DFT results

According to PBEsol, PbLa$_2$CaO$_6$ (R$\bar{3}$, no. 148) (lattice fixed to that of CaLa$_2$GeO$_6$) has a calculated smallest direct gap of 4.059 eV.
At the TASK level, Se (C2221) (-0.5% uniaxial strain along [100]) shows a calculated smallest direct gap of 1.794 eV. Experiment gives unstrained Se (P3221) a smallest direct gap of 1.95 eV (at an unstated temperature).
According to HSE03, Mo$_2$S$_2$SeTe (P3m1, no. 156) (-3% biaxial strain parallel to (0001)) has a calculated smallest direct gap of 1.568 eV.
At the DD-RSH-CAM level, Ag2MgCl2Br2 (Cmmm) shows a calculated smallest direct gap of 3.755 eV.